First-principles data

CSi [P4_2/mnm] / DD-r²SCANH / calculated band gap: 3.34 eV; vs measured: CSi (6-layer polytype, P63mc): band gap 3.02 eV (an indirect gap, less the exciton's binding energy, at 4.2 K, by photoluminescence)
CsRbLa2O4 [P-6m2] / HSE06 / calculated band gap: 4.45 eV
Nb2W3Al [R-3m] / r²SCAN+SOC / calculated band gap: 0.00 eV
LiAu2SbS4 [I-4] / PBEsol / calculated band gap: 0.00 eV